First-principles data

[PBE+U] Rb₂Mn₆O₁₃ (No. 12): magnetic moment per atom = 0.9 μB/atom
[PBEsol] PdCu₂O₄ (No. 88), at the lattice parameters of NiCu₂O₄: mean nearest-neighbor separation = 1.850 Å, average distance from the Pd site to its 4 nearest neighbors = 1.964 Å
[HSE06@PBE] rhombohedral LaAlO₃ (No. 167): theoretical minimum direct band gap = 5.992 eV; vs experiment: band gap = 5.6 eV (single crystal, optical measurement)
[LDA] ordered AlSb₀.₅As₀.₅ (No. 216): me* = 0.09 m0
[PBE] CoNi2TeO6 (R3), +3% biaxial strain in the (0001) plane, other dimensions held: magnetic moment per atom = 0.3 μB/atom
[PBEsol] InAgO (No. 67), P = 15 GPa: electronic density of states near the Fermi level (within about 0.4 eV) = 0.156 states/eV per atom
[PBE] Co₂Ni₃Cu₂ (No. 160): magnetic moment per atom = 0.7 μB/atom
[PBEsol] Si3Ge2Sn (P3m1), +3.6% biaxial strain in the (0001) plane, other dimensions held: E(ε) − E(0) = 30.30 meV per atom, average in-plane stress (tensile positive) = 5.389 GPa
[MACE-MPA-0 (machine-learned potential)] HfVZr₂S₈ (No. 12): minimum optical phonon frequency ω_min at the Γ point (imaginary modes negative) = 12.36 cm^-1
[r²SCAN] AgLiTa₂S₆ (No. 65): volume per atom = 20 Å^3/atom
[PBE] ScTaO₄ (No. 60) (remark: doubtful): hole effective mass mh* harmonically averaged over directions = 2.033 m0
[PBEsol] Sc₃InAl₂N₆ (No. 156), P = 8 GPa: theoretical minimum direct band gap = 1.281 eV
[vdW-DF-cx] TaSiC2 (R3m): electronic density of states near the Fermi level (within about 0.2 eV) = 0.384 states/eV per atom, average band velocity magnitude at EF = 3.731 10⁵ m/s
[LDA] YAl₂N₃ (No. 164): minimum optical phonon frequency ω_min at the Γ point (imaginary modes negative) = 139.6 cm^-1
[HSE06] LiLa₂FeO₆ (No. 148) (remark: doubtful: the step to a band edge, which was taken from another method's bands, may not hold here): theoretical Eg = 2.6 eV
[PBE] NiSi2 (Fm-3m), +0.75% biaxial strain in the (001) plane (remark: without LO-TO splitting): highest phonon wavenumber at q = 0 (without LO–TO splitting) = 323 cm^-1